First-principles data

At the PBEsol level, CoCu2La2NiSi4 (P4mm, no. 99) (+3% biaxial strain in the (110) plane, other dimensions held) shows an optical reflectivity at a wavelength of 589 nm of 46.07 %, an index of refraction at 589 nm of 2.557, an imaginary part of the refractive index at 589 nm of 2.513, an index of refraction at 193 nm of 1.609 and an imaginary part of the refractive index at 193 nm of 2.284.

At the PET-OMat-S (machine-learned potential) level, Mo6RuW5 (Immm, no. 71) shows a Voigt–Reuss–Hill shear modulus of 123.0 GPa, an aggregate Young's modulus Y (VRH) of 319.8 GPa, a ν_H of 0.300, a longitudinal acoustic velocity (polycrystalline average) of 5.553 km/s, a S-wave velocity of the polycrystalline material of 2.966 km/s and a Debye temperature Θ_D from the average sound velocity of 393.1 K.

According to MACE-MPA-0 (machine-learned potential), Al3BRu6Y2 (P-6m2, no. 187) (remark: without LO-TO splitting) has a highest phonon wavenumber at q = 0 (without LO–TO splitting) of 433 cm⁻¹.

According to MEAM (force field), CoFeMn2 (Amm2, no. 38) (-1% biaxial strain in the (001) plane) has a volume of 11.8 Å³/atom.

According to HSE06, IrPbTe4 (P2/m) has a calculated VBM–CBM gap of 0.00 eV.

According to HSE06, Au2FeGeSe4 (Pmn21, no. 31) (remark: not the ground state) has a total magnetic moment per atom of 0.50 μ_B/atom.

According to MS0, Mo3VTe8 (Imm2) has a mean density of states in a window of roughly ±0.4 eV centred on E_F of 0.357 states/eV per atom.

At the AM05 level, S5SbW (C2/c, no. 15) shows a mean density of states in a window of roughly ±0.4 eV centred on E_F of 0.382 states/eV per atom.

At the r2SCAN level, Cd3PbS4 (Pm, no. 6) (+2.25% biaxial strain in the (001) plane, other dimensions held) shows a hole effective mass m_h* harmonically averaged over directions of 0.872 m₀, a ΔE vs. the undeformed cell of 8.598 meV/atom and a mean in-plane stress (negative in compression) of 2.388 GPa.

According to HSE06, PdTa6W (I4/mmm, no. 139) has a volume of 17.3 Å³/atom.

At the PBEsol level, NiC2O4 (P21/c) shows a formation energy per atom of -1.06 eV atom⁻¹. Measurements on it find a formation enthalpy of -1.266 eV/atom (powder).

At the r²SCAN+rVV10 level, GeSe2 (Pa-3) shows a volume of 24.8 Å³/atom.

According to r2SCAN, ordered Ba0.5Sr0.5MgAg (Cmcm, no. 63) has a density of 4.518 g/cc, an average nearest-neighbor distance of 3.074 Å, a lattice constant a of 6.601 Å, a unit-cell edge length b of 16.54 Å and a unit-cell parameter c of 6.587 Å.

According to B3PW91, GaAl2P2As (P3m1) has a calculated E_g (direct) of 2.563 eV.

According to HSE06, Cs2PdSe2 (Immm, no. 71) has a calculated E_g (direct) of 2.370 eV.

At the PET-OMat-S (machine-learned potential) level, NiTeO (P4/nmm) (remark: doubtful: it relaxed to a cell whose proportions differ from the given one's by over 8%) shows a volume of 19.2 Å³/atom.

According to DD-r²SCANH, CO2 (Cmce) has a calculated E_g (direct) of 12.49 eV.

At the PBEsol level, a sheet of Ge2Bi2Se5 (+0.5% biaxial strain in its plane) shows an ionization potential (IP) of 5.46 eV.

At the LDA level, IrSn2 (Fm-3m, no. 225) (+1.6% biaxial strain in the (001) plane, other dimensions held) shows a calculated VBM–CBM gap of 0.00 eV. Experiment gives unstrained IrSn2 (Fm-3m) a band gap of 0 eV (a metal, no gap).

At the optB86b-vdW level, Au5Fe2Si (Pbam, no. 55) (remark: not the ground state) shows a mean density of states in a window of roughly ±0.4 eV centred on E_F of 0.873 states/eV per atom, a spin polarization P close to the Fermi level of -64.44 % and a largest single-site spin moment (m_max) of 2.911 Bohr magnetons.

According to SevenNet-l3i5+D3(BJ) (machine-learned potential), C14H20CuF12N2O2 (P2/c, no. 13) (at 1.5 GPa) (remark: without LO-TO splitting) has a highest phonon wavenumber at q = 0 (without LO–TO splitting) of 3389 cm⁻¹.

According to r2SCAN, HfZrSnSe6 (P3m1) has a calculated VBM–CBM gap of 0.00 eV.

At the SevenNet-0 (machine-learned potential) level, OPtTi3 (Pm-3m, no. 221) shows a minimum optical phonon frequency ω_min at the Γ point (imaginary modes negative) of -88.22 cm⁻¹.

According to GLLB-SC, urea (CH4N2O) (P-421m, no. 113) (at 2 GPa) has an effective mass of electrons of 2.78 m₀.